DFT results

Formula & Space group & System & Theory & Volume per atom [A^3/atom] & experimental value \\
\hline
NbW$_7$ & #123 & under 4 GPa & HISS+SOC & 15.8 & - \\
TaNb6 & I4/mmm & +1.6% biaxial strain in the (001) plane & r²SCAN & 18.3 & - \\
In$_8$Pb$_3$ & #12 & - & GGA-PBEsol & 26.5 & - \\
NbAs & #109 & - & r²SCAN & 17.6 & volume = 17.39 Å³/atom (diffraction) \\